rhombohedral BiAsSe3 (space group R3m, rhombohedral) / r²SCAN+D3(BJ) / average volume per atom: 25.8 Å³ per atom
CdInBiTe (space group R3m) / PET-OMAD-S (machine-learned potential) / average volume per atom: 36.1 Å³ per atom
trigonal Sn3Pt2S8Se2 (space group P3m1, trigonal), [11-20] axis strained uniaxially by -1.5% / LDA (remark: doubtful: it relaxed to a cell whose proportions differ from the given one's by over 8%) / average volume per atom: 20.1 Å³ per atom
monoclinic HgZn4SeTe4 (space group Cm, monoclinic) / Stillinger-Weber (force field) / average volume per atom: 28.1 Å³ per atom
hexagonal ScNiAl (space group P-62m, hexagonal) / r²SCAN+rVV10 / average volume per atom: 15.6 Å³ per atom
hexagonal Sr3BAsO3 (space group P6_3/mmc, hexagonal) / r2SCAN / average volume per atom: 19.7 Å³ per atom
Ba2AuAs (space group Fm-3m) / PET-OMAD-S (machine-learned potential) / average volume per atom: 30.4 Å³ per atom
tetragonal ordered CdS0.8Te0.2 (space group I-4m2, tetragonal) / LDA / average volume per atom: 26.1 Å³ per atom
tetragonal Ti2Co (space group I4/mcm, tetragonal) / PET-OMAD-S (machine-learned potential) / average volume per atom: 14.3 Å³ per atom [experimental value: Ti2Co (Fd-3m): volume = 12.70 Å³/atom (diffraction)]
cubic VIr3 (space group Pm-3m, cubic) / LDA / average volume per atom: 13.4 Å³ per atom [experimental value: volume = 13.85 Å³/atom (diffraction)]
monoclinic LiO (space group C2/m, monoclinic) / LDA / average volume per atom: 8.6 Å³ per atom [experimental value: LiO (P63/mmc): volume = 8.37 Å³/atom (diffraction)]
Ba2SbAsO6 (space group Fm-3m) / MACE-MPA-0+D3(BJ) (machine-learned potential) / average volume per atom: 14.5 Å³ per atom